Computed values

We ran r2SCAN+rVV10 on orthorhombic Hg$_3$I$_2$Te$_2$ in Pmma, no. 51 and found that its average volume per atom is 34 Å³ per atom. Measurements on Hg3I2Te2 (C2/c) find a volume of 34.77 Å³/atom (diffraction).

When trigonal Mn$_4$S$_5$Zn in P3m1, no. 156 is calculated with r2SCAN+rVV10, the calculated band gap E$_g$ is 2.2 eV.

We ran r2SCAN on monoclinic CrO$_4$Rb$_2$ in C2/m, no. 12 and found that its D$_{calc}$ is 3.64 g/cm^3, its energy relative to competing phases is 19 meV per atom and its cohesive energy is 4.46 eV/atom. Measurements on CrO4Rb2 (Pnma) find a density of 3.518 g/cm³ (298 K).

When triclinic BLiO$_3$Pb in P-1, no. 2 is calculated with r2SCAN, the average volume per atom is 15 Å³ per atom.

We ran PBE on tetragonal Au$_2$BaMg$_2$ in I4/mmm, no. 139 and found that its G is 17 GPa and its elastic modulus is 45 GPa.

When hexagonal AsCaNa in P-62m, no. 189 is calculated with r2SCAN+rVV10, the calculated band gap E$_g$ is 1.5 eV.

When cubic Mn$_7$O$_{12}$Y in Im-3, no. 204 is calculated with r2SCAN, the E$_{form}$ is -2.3 eV/atom.

When triclinic F$_5$MnZn in P-1, no. 2 is calculated with r2SCAN, the E$_{form}$ is -2.7 eV/atom.